[r²SCAN] Tutton salt Cs2Cu(SO4)2·6H2O: net spin moment = 0.0 Bohr magnetons per atom
[r²SCAN] Mn3AuN in Pm-3m: net spin moment = 2.2 Bohr magnetons per atom
[r2SCAN+rVV10] Rb2UNpSe6 in #225: net spin moment = 0.3 Bohr magnetons per atom
[r²SCAN] SrCu(SO4)2 in P-1: net spin moment = 0.0 Bohr magnetons per atom
[r²SCAN] CoPdCu in #129: net spin moment = 0.7 Bohr magnetons per atom
[r2SCAN+U] Mn3FeCr2(PO4)6 in #1: net spin moment = 0.0 Bohr magnetons per atom
[r²SCAN] FeAu4 in #139: net spin moment = 0.6 Bohr magnetons per atom; vs measured: FeAu4 (alloy, Fm-3m): saturation moment per atom = 0.52 μB (saturation magnetisation at 5 K)
[r²SCAN] MAB phase Mn2AlB2 in #65: net spin moment = 0.0 Bohr magnetons per atom
[r2SCAN+U] MnUO4 in #65: net spin moment = 0.8 Bohr magnetons per atom
[r2SCAN+rVV10] Tl3CePu2S6 in #12: net spin moment = 0.9 Bohr magnetons per atom
[r2SCAN+rVV10] LiAgUTe3 in #63: net spin moment = 0.0 Bohr magnetons per atom
[r2SCAN+U] LiFeSi2O6 clinopyroxene in #14: net spin moment = 0.0 Bohr magnetons per atom
[r²SCAN] Sc6Fe2Ge in #71: net spin moment = 0.2 Bohr magnetons per atom
[r2SCAN+rVV10] Na3NpO4(OH)2·6H2O in #15: net spin moment = 0.0 Bohr magnetons per atom
[r2SCAN+U] Li2NiNpO6 in #1: net spin moment = 0.1 Bohr magnetons per atom
[r2SCAN+U] PbMgMn2F8 in Cmmm: net spin moment = 0.0 Bohr magnetons per atom